Simulation summary

Formula  Space group  Method  Result  experimental value
KPbCrF6  No. 163  HSE06  largest sphere-integrated Cr moment magnitude 2.44 μB  -
Tl6CoCl8  No. 166  HSE06  largest sphere-integrated Co moment magnitude 2.71 μB  -
Cs2Fe(CO3)2  No. 12  HSE06  largest sphere-integrated Fe moment magnitude 3.50 μB  -
MnCr2O4  Fd-3m  HSE06  largest sphere-integrated Mn moment magnitude 4.04 μB; largest sphere-integrated Cr moment magnitude 2.46 μB  -
InCrVCl6  No. 149  HSE06  largest sphere-integrated Cr moment magnitude 2.82 μB; largest sphere-integrated V moment magnitude 2.48 μB  -
TiNb2S4  C2/m  HSE06  largest sphere-integrated Ti moment magnitude 0.79 μB  -
marinite Li2Mn(SO4)2  -  HSE06  largest sphere-integrated Mn moment magnitude 4.27 μB  ordered moment = 4.59 μB (for Mn, 1.85 K, neutron powder diffraction)
K6CoF8  No. 166  HSE06  largest sphere-integrated Co moment magnitude 2.68 μB  -